According to r2SCAN+rVV10, triclinic Ag5S3 (space group P1, triclinic) has a formation energy per atom of -0.07 eV/atom. At the r2SCAN+rVV10 level, GeNbSb2O5 (space group P21) (no spin) shows a theoretical smallest valence-to-conduction band separation at the same k-point of 0.08 eV. According to r²SCAN, triclinic Sc2Fe (space group P-1, triclinic) has a theoretical energy gap of 0.00 eV. At the r²SCAN level, KBa2RuNb2O9 (space group P-3m1) shows a theoretical energy gap of 0.00 eV. At the r²SCAN level, rhombohedral KSiB3 (space group R-3m, rhombohedral) shows a cell volume per atom of 12.9 Å³/atom. At the r²SCAN level, tetragonal Sr4Tc5O15 (space group P4/m, tetragonal) shows a formation energy per atom of -2.27 eV/atom. According to r2SCAN+U, Zn5Mn3O8 (space group Pm) has a volumetric mass density of 5.20 g/cc. According to r²SCAN, In2AlN2 (space group Cmc21) has a formation energy per atom of -0.65 eV/atom. At the r²SCAN level, orthorhombic Co3Au (space group Pbcm, orthorhombic) shows a formation energy per atom of 0.03 eV/atom. According to LAK, tetragonal CsCaP (space group P4/nmm, tetragonal) has a formation energy per atom of -0.97 eV/atom. According to r2SCAN+DMFT at 600 K with a fixed double counting, paramagnetic, cubic NiPd4Cu3 (space group Im-3m, cubic) (double counting: fixed, bands: r2scan, kelvin: 600) has a band gap of the paramagnetic state from DMFT of 0.0 eV, a largest long-time local moment (z component, paramagnetic DMFT) of 0.50 μ_B and a largest unscreened (instantaneous) local moment along one axis within DMFT of 1.04 μ_B. According to r²SCAN, tetragonal Ti8VCo (space group P4/m, tetragonal) has a formation energy per atom of -0.04 eV/atom. At the r2SCAN+rVV10 level, tetragonal Pd2Au2MoTe5 (space group P4/mmm, tetragonal) shows a formation energy per atom of 0.02 eV/atom. At the r²SCAN level, triclinic CsRuO4(O2)Cl (space group P-1, triclinic) shows a volumetric mass density of 2.91 g/cc, an E_hull (compound itself excluded from the hull) of 45 meV per atom and a cohesive energy of 3.68 eV/atom. According to r²SCAN, hexagonal Fe4Ir3Ga (space group P-6m2, hexagonal) has a shear modulus of 95 GPa and a Young's modulus of elasticity of 247 GPa. According to r²SCAN, ZnHfRuO6 (space group P321) has a formation energy per atom of -1.93 eV/atom. At the r2SCANh level, Rb3Bi2CuS5 (space group P2/c) shows a theoretical energy gap of 1.50 eV. At the r²SCAN level, orthorhombic FeSi3 (space group Imma, orthorhombic) (remark: the magnetic order is undecided) shows a highest magnetic moment on any atom of 0.25 μ_B, a net magnetization of 0.03 T, a magnitude of the spin polarisation of the Fermi-level density of states of 6 % and an E(lowest non-FM order) − E(FM) of -1 meV per magnetic atom. According to r²SCAN, tetragonal Ca5Pd3N5 (space group P4/mmm, tetragonal) has a compression modulus of 94 GPa. According to HSE, Ba2TeF2 (space group I4/mmm) has a theoretical energy gap of 3.20 eV. At the r²SCAN level, monoclinic CuSc2O4 (space group P2_1/c, monoclinic) shows a theoretical energy gap of 1.45 eV. At the r2SCAN+rVV10 level, Bi2ZnZrO6 (space group P21) shows a cell volume per atom of 13.7 Å³/atom. According to r2SCAN+U+rVV10, orthorhombic Bi2NiO5 (space group Pbam, orthorhombic) has a volumetric mass density of 8.70 g/cc and an E_hull (compound itself excluded from the hull) of 112 meV per atom. At the r²SCAN level, rhombohedral FeCoGe2 (space group R3m, rhombohedral) shows a volumetric mass density of 6.77 g/cc, an E_hull (compound itself excluded from the hull) of 110 meV per atom, a cohesive energy of 4.29 eV/atom and an electronic density of states at the Fermi level N(EF) of 0.32 per eV per atom. According to r²SCAN, a cubic ScTi3Mn4(310) slab (space group Im-3m, cubic) has a surface energy γ of 1.57 J/m². At the r2SCAN+U level, triclinic CuCd3(O2)4 (space group P-1, triclinic) shows a cell volume per atom of 11.7 Å³/atom. According to r2SCAN+rVV10, 1T-tantalum(IV) sulfide (space group P-3m1, trigonal) (NSP calculation) has a cell volume per atom of 19.5 Å³/atom. As measured, TaS2 (Fmm2) has a volume of 35.06 Å³/atom (diffraction). At the r2SCAN+rVV10 level, AgGaSnO2 (space group P2/m) shows a total magnetic moment per atom of 0.00 μB/atom. According to G₀W₀@HSE06 with spin-orbit coupling, orthorhombic Na2MgPb (space group Cmcm, orthorhombic) (start: HSE06) has a G₀W₀ margin of the topological class of 0.05 eV, an E_inv (G0W0, negative for inverted bands) of -0.09 eV and a lasting inversion energy from one-shot GW of -0.05 eV. According to r²SCAN, a tetragonal TcMn2Os(111) slab (space group P4/mmm, tetragonal) has a surface energy γ of 2.64 J/m². At the r2SCAN+U level, monoclinic NbVSiO5 (space group C2/c, monoclinic) (remark: not an altermagnet) shows a degree of spin polarisation of a current flowing in the best direction of 0.00 %, a maximum altermagnetic spin splitting of 0.00 eV and an average AM spin splitting of 0.000 eV. According to HSE, orthorhombic BiPtRh2O6 (space group Cmmm, orthorhombic) has a Heyd–Scuseria–Ernzerhof (HSE06) bulk modulus B of 224 GPa, an elastic shear modulus μ at the HSE06 level of 92 GPa and a Young's modulus calculated with HSE06 of 242 GPa.